Computed values

Q: What does r2SCAN give for intermetallic Mn$_{2}$Fe$_{3}$Al$_{3}$ (Immm)?
A: The shear modulus is 47 GPa and the Young's modulus is 126 GPa.

Q: What does r2SCAN+D4 give for the (0001) surface of laitakarite (Bi4Se3) (R-3m)?
A: The surface energy is 0.2 J/m².

Task: estimate the HSE06 result for HfO2 (Pca21).
Answer: calculated least direct gap 6.34 eV
Measurements on HfO2 (monoclinic, P21/c) find a smallest direct gap of 5.61 eV (powder, 300 K, diffuse reflectance).

Q: What does r2SCAN give for Cs$_{8}$CaMg$_{3}$(SeO$_{4}$)$_{8}$·24H$_{2}$O (P-1)?
A: The net magnetic moment is 0.0 μB per atom.

Task: estimate the HSE06 result for KSn(C$_{2}$O$_{4}$)F (P2$_{1}$/c).
Answer: calculated band gap 3.7 eV

Task: estimate the r2SCAN result for iron cobalt germanide (Fe$_{5}$Co$_{4}$Ge) (C2/m).
Answer: net magnetic moment 2.1 μB per atom

Q: What does r2SCAN give for Sr$_{3}$B$_{2}$S$_{6}$ (C2/c)?
A: The formation energy is -1.6 eV per atom.

Task: estimate the r2SCAN result for terbium nickel germanide (TbNiGe$_{3}$) (Cmmm).
Answer: volume 18 Å³ per atom